Simulation summary

formula & symmetry & case & functional & remark & volume [Å³/atom] & observed \\
\hline
BiSbTe₃ & C2/m & - & PET-OMAD-S (machine-learned potential) & - & 32.1 & - \\
Sn₃Si₂ & R3m & - & r²SCAN & - & 28.7 & - \\
TaPt2S3Se3 & P3m1 & - & rev-vdW-DF2 & - & 20.5 & - \\
VP₄ & C2/c & ε_biax = +1.5% in the (100) plane & PET-MAD-S 1.6 (machine-learned potential) & - & 16.1 & - \\
SrMnZnSb & P4/nmm & - & HISS & not the ground state; doubtful: it relaxed to a cell whose proportions differ from the given one's by over 8% & 28.2 & - \\
MgCdHgS₃ & Imm2 & - & GGA-PBEsol & - & 24.2 & - \\
MgAu₄P₂ & P4₂/mnm & - & r²SCAN & - & 18.7 & - \\
21H-SiC & P3m1 & +1% biaxial strain in the (0001) plane & HSE & - & 10.5 & unstrained SiC (R3m): volume = 10.36 Å³/atom (diffraction) \\
NbMn8Ru3 & P3m1 & - & SevenNet-0 (machine-learned potential) & - & 12.2 & - \\
Co₅CuAl₄ & P4/mmm & at a pressure of 2.5 GPa & CHGNet 0.3.0 (machine-learned potential) & - & 11.4 & - \\
TiCoPtAl & P4₂22 & - & MACE-MPA-0 (machine-learned potential) & - & 14.0 & - \\
RhNiCu₃Al₅ & P4mm & ε_biax = +1% in the (100) plane & r²SCAN & - & 12.8 & - \\
Nb₄Ta₃Mo₂ & P3̄m1 & - & GGA-PBEsol & - & 17.0 & - \\
Nb₁₁Ta & Cmmm & - & GFN1-xTB (tight binding) & - & 18.8 & - \\
Hf₂V & C2/m & - & GGA-PBEsol & - & 18.6 & - \\
Mn₅Al₂C₃ & R3̄m & - & r²SCAN & - & 10.8 & - \\
YRh2Al2 & I4/mmm & - & mBEEF & - & 17.6 & - \\
Zr6RuTeSe & P-6 & - & r²SCAN & - & 20.8 & - \\
BaBiO₃ & Pm3̄m & at a pressure of 2 GPa & DFT-LDA & - & 15.8 & BaBiO3 (C2/m) at ambient pressure: volume = 16.42 Å³/atom (diffraction) \\
Ni5GaP & P4/mmm & - & r²SCAN & - & 11.3 & - \\
Sr₃CaMg₄O₈ & Pm & - & r²SCAN & - & 12.9 & - \\
C4S6 & P21/c & at 3 GPa & PET-OMAD-S+D3(BJ) (machine-learned potential) & - & 14.7 & - \\
CsLuS₂ & R3̄m & - & mBEEF & - & 28.5 & - \\
SrMg₂Sb₂O₈ & R3̄ & - & PET-MAD-S 1.6 (machine-learned potential) & - & 13.3 & - \\
Cd₃ZnS₃Te & P3m1 & at a pressure of 2 GPa & HSE & - & 25.4 & - \\
Ta8SeS3 & I4mm & at 3 GPa & BEEF-vdW & - & 17.6 & - \\
La₂Rh₄FeBi₃ & P4̄m2 & - & MACE-MPA-0 (machine-learned potential) & not the ground state & 22.4 & - \\
MoPd₃ & P6₃/mmc & - & GGA-PBEsol & - & 14.6 & - \\
γ-brass Cu₉In₄ & - & - & PET-OMAD-S (machine-learned potential) & - & 14.3 & - \\
Ta₂W₉Mo & P3̄m1 & ε_biax = -1.6% in the (112̄0) plane & PET-OMAD-S (machine-learned potential) & - & 15.7 & - \\
V2Co & I4/mcm & - & PET-OMat-S (machine-learned potential) & - & 12.7 & - \\
γ-Cu3Sn & Fm-3m & - & MACE-MPA-0 (machine-learned potential) & - & 14.5 & Cu3Sn (Cmcm): volume = 14.29 Å³/atom (293 K, diffraction) \\